C18H20N2S2 (P-1): theory against experiment

### Volume
| source | value | notes |
|---|---|---|
| measured | 10.04 Å³/atom | 298 K, diffraction |
| r²SCAN+rVV10 | 9.22 Å³/atom | calculated |